DFT results

We ran DFT (r2SCAN) on TmNi2Si2 [I4/mmm] and found that its atomic volume is 14 A^3/atom.

We ran DFT (r2SCAN) on ZnP3Br2 [I-42d] and found that its atomic volume is 33 A^3/atom.

When Th2SnO5 [P4/nmm] is calculated with DFT (r2SCAN), the average surface energy of the equilibrium crystal shape is 0.28 J/m^2, the fractional area of the dominant set of symmetry-equivalent faces on the Wulff polyhedron is 73 %, the flatness of the equilibrium crystal habit is 7.78, the elongation ratio of the Wulff shape is 1, the sphericity of the equilibrium crystal shape is 0.51 and the 5 nm particle formation energy is -3.399 eV atom⁻¹.

When KTh2(PO4)3 [R-3c] is calculated with DFT (r2SCAN), the ΔEf is -3.1 eV atom⁻¹.

Experiment gives Cu2ZnSnS4 (I-4) a formation enthalpy of -468 kJ/mol (at 298 K, by reaction calorimetry from simple sulphides). When stannite Cu2ZnSnS4 is calculated with r²SCAN+rVV10, the ΔEf is -0.6 eV atom⁻¹.

When LaBiO4 [P21/c] is calculated with DFT (r2SCAN), the computed band-gap energy is 1.3 eV.

When Na4InO [F-43m] is calculated with DFT (r2SCAN), the shear modulus of elasticity is 9 GPa and the Young's modulus E is 25 GPa.

We ran hybrid DFT (HSE06) on HfAl4C4 [R-3m] and found that its computed min. direct gap is 1.47 eV and its computed electronic band gap Eg with SOC included is 0.73 eV.

When NH4Cu2Mg2Cl7 [Pc] is calculated with DFT (r2SCAN), the ΔEf is -1.2 eV atom⁻¹.

When LiTaTeO6 [P42nm] is calculated with DFT (r2SCAN), the atomic volume is 11 A^3/atom.

In the lab, MgCO3 (R-3c) shows a formation enthalpy of -1095.8 kJ/mol (magnesite, 298.15 K). When magnesite (MgCO3) [R-3c] is calculated with DFT (r2SCAN), the ΔEf is -2.2 eV atom⁻¹.

In the lab, BaCO3 (Pnma) shows a density of 4.3 g/cm³ (288 K). When witherite (BaCO3) [Pnma] is calculated with DFT (r2SCAN), the theoretical density is 4.29 g/cm^3, the formation energy ΔEcp relative to the most competing phases is -390 meV per atom and the E_coh is 6.06 eV atom⁻¹.

When Cd [Fm-3m] is calculated with DFT (r2SCAN), the magnetic moment per atom is 0.0 μ_B/atom.

When CaC2S2O6F6 [R-3] is calculated with a hybrid's calculation of manganese's light (HSE06 ΔSCF on r²SCAN+U's structure, scaled to measurement), the Mn²⁺ emission energy is 2.1 eV.

When MoTeO6 [P-1] is calculated with hybrid DFT (HSE06), the computed min. direct gap is 3.15 eV.

We ran DFT (r2SCAN) on LaGaTe2 [P21/m] and found that its theoretical density is 6.43 g/cm^3, its formation energy ΔEcp relative to the most competing phases is 39 meV per atom and its E_coh is 4.08 eV atom⁻¹.

When Mg6SbAsN2 [Fm-3m] is calculated with derived from a search for surface states (r²SCAN+rVV10), the surface-to-bulk band gap ratio (semilocal DFT) is 76 %.

We ran DFT-PBEsol on BaHfZrOs3PdAl2 [Pmmn] and found that its magnetic moment per atom is 0.0 μ_B/atom.

When Mn2CoAlC [P4/mmm] is calculated with DFT (r2SCAN), the largest atom-resolved magnetic moment is 2.82 μB, the volume magnetization μ0M is 1.43 T, the abs((N_↑ − N_↓)/(N_↑ + N_↓)) at EF is 37 % and the ferromagnetic stabilization energy relative to the lowest competing magnetic order is 11 meV per magnetic atom.

We ran DFT (r2SCAN) on YPt3Cu6Au3(130) surface [Imm2] and found that its γ_surf is 1.5 J/m^2.

In experiments on Zn2P2S6 (C2/m), the band gap is 3.5 eV. We ran hybrid DFT (HSE06) on Zn2P2S6 [C2/m] and found that its computed band-gap energy is 3.2 eV.

When YTiNbO6 [P21/c] is calculated with DD-r²SCANH with spin-orbit coupling, the Eg^dir − Eg (DD-r2SCANH) is 0.00 eV.

We ran r²SCAN0 on BaCa23Zr4O32 [Cmmm] and found that its magnetic moment per atom is 0.0 μ_B/atom.

We ran hybrid DFT (HSE06) on BeWO4 [P3121] and found that its computed min. direct gap is 6.47 eV and its computed electronic band gap Eg with SOC included is 6.42 eV.